First-principles data

crystal  space group  system  theory  remark  result  measured
PbZn4SSe4  No. 119  -  HSE06  -  calculated smallest direct gap 2.121 eV  -
ordered TiSSe0.5Te0.5  No. 156  same cell size and shape as Zr2S2SeTe  optB88-vdW  without LO-TO splitting  highest zone-center phonon frequency 285 cm⁻¹  -
Ti2CSi  No. 194  -  LDA  doubtful  density of states within about 0.2 eV of the Fermi level 0.385 states/eV per atom  -
In2AsN  P4/mmm  at 6 GPa  r²SCAN  -  volume 17.2 Å³ per atom  -
lithium metagallate  No. 122  -  PET-OMAD-S (machine-learned potential)  -  volume 10.8 Å³ per atom  LiGaO2 (Pna21): volume = 10.75 Å³/atom (diffraction)
wolframite indium orthotantalate  No. 13  -0.5% [010] uniaxial strain  r²SCAN  -  longest distance from Ta to its first shell of neighbours 2.127 Å; mean transverse strain 0.160 %  -
PtCoO2  No. 166  -  PBEsol  -  bulk modulus 268 GPa  -
Ti2MoNi  P4/mmm  -  rev-vdW-DF2  -  density of states within about 0.2 eV of the Fermi level 0.923 states/eV per atom; mean Fermi velocity 2.885 10⁵ m/s  -